According to r2SCAN, RbMgCrCl6 in #149 (ferromagnetic configuration) has a cell length a of 6.294 Å, a cell length c of 7.384 Å, a volumetric mass density of 2.455 g/cm³ and a mean NN distance of 2.476 Å.
At the MACE-MPA-0 (machine-learned potential) level, Ag5Pt4Ni in #47 shows a G_VRH of 38.55 GPa, a modulus of elasticity (Hill average) of 105.5 GPa, a ν_H of 0.368, a speed of sound (longitudinal, polycrystalline) of 3.620 km/s, a speed of sound (shear waves, polycrystal) of 1.653 km/s and an elastic Debye temperature θ_D of 219.1 K.
At the BLYP level, ZrIrCo4 in #216 (under uniaxial strain of +1.5% in the [001] direction, other dimensions fixed) shows a magnetic moment per atom of 1.0 Bohr magnetons per atom.
According to rev-vdW-DF2, Ge3Cl2Br4 in P-3m1 has an effective mass of electrons of 0.42 m₀.
According to HSE06, Pb5SnSe4Te2 in #6 has a computed VBM–CBM gap of 0.0 eV.
According to PBEsol, CsCrTe2 in R3m (+0.5% biaxial strain in the (0001) plane) has a V/N of 31 Å^3/atom.
According to PET-OMat-S (machine-learned potential), Zr4P3O in Cmmm (+3.6% shear strain between [001] and [010]) has a strain energy per atom of 2.903 meV/atom and a shearing stress (τ) of 1.529 GPa.
According to optB88-vdW, Re2MoTe6 in #12 (external pressure of 4 GPa) has an electronic density of states near the Fermi level (within about 0.2 eV) of 0.526 states/eV per atom.
At the r2SCAN level, B2AsSb in #160 shows a volumetric mass density of 5.700 g/cm³, a mean NN distance of 2.130 Å, a cell length a of 3.556 Å, a cell length c of 34.84 Å and an avg. NN distance at the As site (4 neighbors) of 2.135 Å.
According to r2SCAN+rVV10, CdSn2O2I2 in #12 has a computed VBM–CBM gap of 1.9 eV.
At the r2SCAN+SOC level, AlGa4NAs4 in #160 shows an electronic density of states near the Fermi level (within about 0.2 eV) of 0.019 states/eV per atom.
At the PBEsol level, Ta3Cu2 in #139 (remark: without LO-TO splitting) shows a maximum zone-center phonon frequency (no LO-TO splitting) of 204 1/cm.
According to MACE-MPA-0+D3(BJ) (machine-learned potential), NbOBr2 in C2/m has a V/N of 23 Å^3/atom.
According to r2SCAN, TiV3In2C2 in #156 has an E_f of -0.6 eV per atom.
At the HSE06 level, LuFeSi in #62 (remark: doubtful: a missing or small moment may come from starting with too little spin, or none) shows an E_f of -0.2 eV per atom.
According to r2SCAN, CsAgRuCl6 in #149 has a V/N of 33 Å^3/atom.
According to r2SCAN, Y2Ru2O7 in #227 has a magnetic moment per atom of 0.4 Bohr magnetons per atom.
According to PET-OMat-S (machine-learned potential), CdHgGe2P3As in P1 (remark: without LO-TO splitting) has a maximum zone-center phonon frequency (no LO-TO splitting) of 352 1/cm.
At the HSE06 level, TiBi in #194 (initial space group P63/mmc) shows an electronic density of states near the Fermi level (within about 0.2 eV) of 0.624 states/eV per atom.
According to r2SCAN, Cr2B in #140 has an electronic density of states near the Fermi level (within about 0.2 eV) of 0.754 states/eV per atom.
At the r2SCAN level, Ag4Sb in #12 shows a bulk modulus K of 87 GPa.
According to PET-MAD-S 1.6 (machine-learned potential), In3BP4 in R3m has an E_f of -0.1 eV per atom.
According to rev-vdW-DF2, CO2 phase III (+2.4% axial strain in the [100] direction) has an effective mass of electrons of 0.73 m₀.
At the HSE06+D3 level, FeN3O3Br in P63mc (at 1 GPa) shows a cell length a of 7.166 Å, a cell length c of 6.094 Å, a volumetric mass density of 2.767 g/cm³, a mean NN distance of 1.363 Å, a distance from iron to the closest atom in its first coordination shell of 1.650 Å and a largest Fe–ligand distance in the first coordination shell of 1.650 Å.
At the AM05 level, HfZrVN2 in #8 (constrained to the HfZrTiN2 lattice) shows an electronic density of states near the Fermi level (within about 0.2 eV) of 0.431 states/eV per atom.
At the r2SCAN level, CuGaO2 in Pna21 (-0.8% uniaxial strain along [001]) shows a computed min. direct gap of 0.257 eV. In experiments on unstrained CuGaO2 (Pna21), the band gap is 1.47 eV (powder, diffuse reflectance absorption edge).
At the GLLB-SC level, Y6WO12 in #148 (-1% axial strain in the [0001] direction) shows a computed VBM–CBM gap of 5.1 eV.
According to r2SCAN+D3(BJ), Zr2VS4Te2 in Cm has a V/N of 25 Å^3/atom.
According to HSE06, WAlS4 in #47 (remark: doubtful: it includes the strain energy of another functional's geometry) has an E_f of -0.5 eV per atom.
According to r2SCAN, Mn5B2Ga in #140 has a magnetic moment per atom of 1.1 Bohr magnetons per atom.
According to r2SCAN+D3(BJ), SiH4 in #217 (remark: doubtful: two programs disagree under rVV10) has a V/N of 13 Å^3/atom.
According to HSE06, Fe4PtPdNi2 in Cmmm (at 10 GPa) has a magnetic moment per atom of 1.8 Bohr magnetons per atom.